Calculated properties

Compound, Symmetry, System, experiment, Method, Remark, Result
(010) monoclinic In3Ni7 surface, No. 12, 5.7 Å film, -, PBEsol, -, D(E) averaged from about 0.2 eV below to about 0.2 eV above E_F 1.188 states/eV per atom
W11Mo5, Pm, "neutral W vacancy (site 3 of 8), 32-atom cell, W-rich", -, HSE06, doubtful: it includes the strain energy of another functional's geometry, defect formation energy 4.16 eV
monoclinic Cs3GaP2, No. 14, "Cd substitutional on Ga (site 1 of 2), 1 in 8", -, PBEsol, doubtful, ΔE_sub 1.27 eV
ZrO2, P42/nmc, "W substituting for Zr, 1 in 8", -, r²SCAN, -, lattice constant a 3.596 angstrom; unit cell dimension c 5.162 angstrom; average nearest-neighbor distance at the 4-coordinate dopant site 2.008 angstrom; change in cell volume per atom -1.613 %
Ruddlesden–Popper O10Sr4Ti3, -, -, "O10Sr4Ti3 (I4/mmm): band gap 3.39 eV (film, 49.3 nm, in the basal plane, ellipsometry and reflectivity)", HISS, -, calculated largest energy gap near the Fermi level 4.097 eV; calculated HOMO-LUMO gap 4.097 eV
monoclinic BCuS2, No. 4, -, -, PET-OMat-S (machine-learned potential), -, V/N 15.9 Å^3/atom
AcTlI, -, "neutral I vacancy in a sheet, 24-atom cell", -, r²SCAN, doubtful, electron affinity (EA) 3.45 eV
orthorhombic Al4O10SiZr, No. 38, -, -, rigid-ion Morse (force field), -, V/N 10.2 Å^3/atom
MgSc4PdCu2, R-3m, "(11-20) surface, 11.7 Å film", -, LDA, doubtful: it includes the strain energy of another functional's geometry, surface energy per unit area 1.51 J/m²
monoclinic In3SSe2, No. 12, "neutral S antisite on the Se site (site 2 of 2), 36-atom cell, from the pure elements", -, vdW-DF-cx, doubtful: it includes the strain energy of another functional's geometry, defect formation energy -0.23 eV
tetragonal InMgNSc2, No. 123, "neutral Sc antisite on the Mg site, 30-atom cell, from the pure elements", -, LDA, doubtful: it includes the strain energy of another functional's geometry, defect formation energy -1.51 eV
GeMn2SiY, -, "film, in (100) orientation,, about 8 Å thick, with Fe for the outermost Mn", -, HSE03, doubtful, workfunction 3.99 eV
tetragonal Al2Rh2Sr, No. 129, -, -, PET-OMat-S (machine-learned potential), -, heat of formation -0.73 eV per atom
orthorhombic Cr2O3 (chromium sesquioxide), No. 71, "(010) surface, 7.7 Å film", -, PBEsol+U, not the ground state, net magnetic moment μ 1.20 μ_B/atom
ZrTiSe3Te, P3m1, -, -, HSE12s, doubtful, D(E) averaged from about 0.4 eV below to about 0.4 eV above E_F 0.145 states/eV per atom
D022 Ga3Hf, -, "In substitutional on Ga (site 2 of 2), 1 in 27", -, r²SCAN, -, lattice constant a 3.869 angstrom; unit cell dimension c 9.078 angstrom; average nearest-neighbor distance at the 12-coordinate dopant site 2.949 angstrom; change in cell volume per atom 1.186 %
cubic PuB12 (plutonium dodecaboride), No. 225, "(001) surface, 3.7 Å film", -, HSE06, doubtful: it includes the strain energy of another functional's geometry, surface energy per unit area 4.10 J/m²
(100) tetragonal LaPt2ScZn surface, No. 119, 4.1 Å film, -, MS-B86bl, -, workfunction 3.12 eV
tetragonal AlCa4Sn3, No. 140, -, -, r²SCAN, -, V/N 27.7 Å^3/atom
(111) cubic Bi2Mg6N surface, No. 225, 20.8 Å film, -, HSE06, -, D(E) averaged from about 0.2 eV below to about 0.2 eV above E_F 0.155 states/eV per atom
(100) tetragonal Cl2Cs2F2Pb surface, No. 139, 4.9 Å film, -, HSE06, -, electron affinity (EA) 1.02 eV
monoclinic C3Fe3HfRu6Ti2, No. 12, -, -, r²SCAN, -, density 9.829 g/cm^3; mean nearest-neighbor separation 2.107 angstrom; lattice constant a 9.466 angstrom; cell length b 5.681 angstrom; unit cell dimension c 6.823 angstrom; β (conventional cell) 93.23 degrees
CdSn4Te5, I4, "(110) surface, 13.9 Å film", -, PBEsol, -, mean nearest-neighbor separation 2.957 angstrom; vertical distance between the film's topmost and bottommost nuclei 12.08 angstrom; smallest interatomic separation 2.871 angstrom
Ti8In, I4/mmm, "(100) surface, 17.7 Å film", -, HSE06, -, workfunction 3.16 eV